Relaxed structures from a DFT study of InN (P63mc) with C on 1.39% of the In sites (4.5×10²⁰ cm⁻³); periodic array of neutral dopants, at the undoped r2SCAN lattice

They can include metastable forms, forms that only their symmetry keeps from distorting, and reference structures, such as a clean host or a free molecule. Many lattices were held, and may come from another functional.

A doped cell (1 C, 71 In and 72 N atoms), relaxed in r2SCAN on the undoped crystal's lattice:
144
Lattice="0 12.2887 0 -10.6423 6.1444 0 0 0 17.1656" pbc="T T T"
In -3.519 2.048 0.036
In -8.875 5.147 0.025
In -7.123 8.192 0.036
In -1.768 11.291 0.025
N 0 2.133 2.138
N -1.788 5.152 2.138
N -8.855 11.296 2.138
N -3.467 2.037 2.244
N -5.317 5.142 2.168
N -8.886 5.181 2.224
N -7.175 8.182 2.244
N -3.578 8.223 2.173
N 0 8.195 2.151
N -5.325 11.286 2.168
N -1.757 11.325 2.224
N -7.065 14.367 2.173
In -7.096 4.13 2.85
In -3.537 4.12 2.848
In -1.792 7.188 2.845
In -7.105 10.264 2.848
In -3.547 10.275 2.85
In -8.85 13.332 2.845
In -1.651 1.076 2.95
In 0 4.167 2.902
In -8.991 7.22 2.95
In -5.354 7.19 2.866
In 0 10.228 2.85
In -5.288 13.334 2.866
N -3.545 4.108 5.019
N -7.105 4.157 5.024
N 0 4.256 4.996
N -5.447 7.208 5.045
N -1.842 7.228 5.014
N 0 10.189 5.016
N -7.097 10.252 5.019
N -3.537 10.302 5.024
N -8.8 13.372 5.014
N -5.195 13.352 5.045
N -1.232 1.106 5.274
N -9.411 7.251 5.274
In -3.398 2.097 5.746
In -5.318 5.147 5.719
In -1.756 5.15 5.662
In 0 8.136 5.692
In -7.244 8.242 5.746
In -3.614 8.226 5.706
In -1.728 11.196 5.744
In -8.887 11.294 5.662
In -5.324 11.291 5.719
In -7.029 14.371 5.706
In -8.914 17.341 5.744
C 0 1.375 5.926
N 0 1.721 7.286
N -1.792 5.089 7.846
N -8.851 11.234 7.846
N -5.324 5.101 7.883
N 0 8.146 7.865
N -7.118 8.176 7.885
N -3.566 8.167 7.875
N -5.318 11.245 7.883
N -1.776 11.195 7.89
N -7.076 14.311 7.875
N -3.524 14.32 7.885
N -8.866 17.339 7.89
In 0 4.077 8.386
In -8.88 7.113 8.481
In -1.763 13.257 8.481
In -3.552 4.085 8.576
In -5.334 7.146 8.574
In -1.783 7.144 8.559
In -7.091 10.23 8.576
In -3.564 10.205 8.591
In 0 10.178 8.592
In -8.859 13.288 8.559
In -5.309 13.29 8.574
In -7.078 16.349 8.591
N -1.748 1.009 10.65
N 0 4.035 10.584
N -8.894 7.154 10.65
N -3.553 4.079 10.737
N -1.776 7.148 10.73
N -5.329 7.15 10.74
N -7.089 10.223 10.737
N 0 10.215 10.747
N -8.866 13.293 10.73
N -5.314 13.294 10.74
N -3.549 10.224 10.753
N -7.093 16.368 10.753
In 0 2.032 11.409
In -1.757 5.086 11.382
In -7.114 8.17 11.406
In -3.552 8.171 11.443
In 0 8.167 11.439
In -8.886 11.23 11.382
In -1.77 11.256 11.418
In -7.09 14.316 11.443
In -3.529 14.314 11.406
In -8.872 17.4 11.418
In -5.32 5.106 11.451
In -5.323 11.25 11.451
N 0 2.044 13.574
N -8.871 5.122 13.591
N -5.32 5.117 13.621
N -1.769 5.109 13.56
N -7.106 8.181 13.578
N -3.556 8.19 13.613
N 0 8.191 13.607
N -8.873 11.253 13.56
N -5.323 11.261 13.621
N -1.771 11.266 13.591
N -7.087 14.334 13.613
N -3.536 14.326 13.578
In -1.77 1.021 14.296
In -3.539 4.083 14.288
In 0 4.095 14.276
In -8.872 7.165 14.296
In -5.335 7.17 14.307
In -1.777 7.156 14.281
In -7.103 10.228 14.288
In -3.54 10.241 14.307
In 0 10.243 14.303
In -8.865 13.301 14.281
In -5.308 13.315 14.307
In -7.102 16.385 14.307
N 0 4.116 16.439
N -1.764 1.035 16.465
N -7.108 4.115 16.485
N -3.548 4.087 16.468
N -8.878 7.179 16.465
N -5.342 7.186 16.487
N -1.783 7.179 16.453
N -7.095 10.231 16.468
N -3.534 10.259 16.485
N 0 10.259 16.486
N -8.859 13.324 16.453
N -5.3 13.33 16.487
In 0 2.079 17.145
In -1.774 5.131 17.148
In 0 8.194 17.142
In -8.868 11.276 17.148
In -5.317 5.128 17.157
In -3.555 8.203 17.16
In -5.325 11.272 17.157
In -7.088 14.348 17.16

A doped cell (1 C, 71 In and 72 N atoms), relaxed in r2SCAN on the undoped crystal's lattice:
144
Lattice="0 12.2887 0 -10.6423 6.1444 0 0 0 17.1656" pbc="T T T"
In -3.547 8.192 0.01
In -7.095 14.337 0.01
N 0 2.048 2.011
N -3.521 2.043 2.18
N -8.878 5.146 2.18
N -5.33 5.125 2.172
N -1.756 5.1 2.18
N -7.122 8.188 2.18
N -3.547 8.192 2.196
N 0 8.182 2.172
N -8.886 11.244 2.18
N -5.313 11.27 2.172
N -1.765 11.29 2.18
N -7.095 14.337 2.196
In -1.713 1.059 2.789
In 0 4.026 2.789
In -3.557 4.102 2.839
In -8.929 7.203 2.789
In -7.085 10.246 2.839
In 0 10.23 2.839
In -7.108 4.109 2.864
In -5.339 7.174 2.864
In -1.769 7.151 2.864
In -3.534 10.253 2.864
In -8.873 13.295 2.864
In -5.303 13.318 2.864
N -1.228 1.339 5.032
N 0 3.467 5.032
N -3.57 4.109 5.005
N -7.177 4.162 5.038
N -1.758 7.064 5.038
N -5.42 7.207 5.038
N -9.414 7.483 5.032
N 0 10.214 5.005
N -7.072 10.254 5.005
N -3.465 10.307 5.038
N -8.885 13.208 5.038
N -5.223 13.351 5.038
C 0 2.048 5.119
In -3.412 2.097 5.72
In -1.748 4.979 5.72
In -5.353 5.139 5.719
In -8.978 5.213 5.72
In -7.23 8.241 5.72
In -3.547 8.192 5.699
In 0 8.156 5.719
In -8.894 11.123 5.72
In -5.29 11.283 5.719
In -1.664 11.357 5.72
In -7.095 14.337 5.699
N -3.521 2.04 7.862
N -8.874 5.147 7.862
N -5.316 5.117 7.877
N -1.753 5.102 7.862
N -7.121 8.184 7.862
N -3.547 8.192 7.858
N 0 8.199 7.877
N -8.889 11.246 7.862
N -5.327 11.261 7.877
N -1.768 11.292 7.862
N -7.095 14.337 7.858
N 0 2.048 8.033
In -1.731 1.049 8.602
In 0 4.047 8.602
In -7.105 4.103 8.551
In -3.54 4.092 8.574
In -8.912 7.193 8.602
In -5.332 7.173 8.551
In -1.773 7.157 8.551
In -7.102 10.237 8.574
In -3.538 10.247 8.551
In 0 10.249 8.574
In -8.87 13.301 8.551
In -5.311 13.318 8.551
N -3.551 4.098 10.738
N -5.319 7.171 10.722
N -1.777 7.169 10.722
N -7.091 10.243 10.738
N -3.546 10.238 10.722
N 0 10.237 10.738
N -8.865 13.313 10.722
N -5.323 13.316 10.722
N -7.096 16.382 10.722
N 0 4.121 10.788
N -8.847 7.156 10.788
N -1.796 13.3 10.788
In 0 2.048 11.403
In -5.328 5.124 11.424
In -1.781 5.128 11.44
In -7.084 8.195 11.44
In -3.547 8.192 11.422
In 0 8.185 11.424
In -8.861 11.273 11.44
In -5.314 11.269 11.424
In -1.777 11.254 11.44
In -7.095 14.337 11.422
In -3.558 14.339 11.44
In -8.865 17.399 11.44
N 0 2.048 13.599
N -3.562 2.056 13.612
N -5.325 5.123 13.603
N -1.788 5.129 13.612
N -7.08 8.2 13.612
N -3.547 8.192 13.6
N 0 8.187 13.603
N -1.775 11.248 13.612
N -8.855 11.274 13.612
N -5.317 11.267 13.603
N -7.095 14.337 13.6
N -8.868 17.392 13.612
In -3.553 4.1 14.301
In 0 4.106 14.255
In -8.86 7.164 14.255
In -5.315 7.168 14.301
In -1.777 7.173 14.301
In -7.089 10.244 14.301
In -3.55 10.236 14.301
In 0 10.234 14.301
In -8.866 13.318 14.301
In -5.327 13.313 14.301
In -1.782 13.308 14.255
In -7.092 16.38 14.301
N 0 4.115 16.435
N -8.852 7.159 16.435
N -1.79 13.303 16.435
N -3.549 4.097 16.483
N -5.318 7.171 16.481
N -1.778 7.17 16.481
N -7.093 10.242 16.483
N -3.547 10.237 16.481
N 0 10.238 16.483
N -8.865 13.314 16.481
N -5.324 13.315 16.481
N -7.096 16.381 16.481
In 0 2.048 17.028
In -3.543 2.045 17.15
In -8.868 5.125 17.15
In -1.769 5.118 17.15
In -7.099 8.189 17.15
In -8.873 11.263 17.15
In -1.774 11.27 17.15
In -5.325 5.122 17.162
In 0 8.188 17.162
In -5.317 11.267 17.162
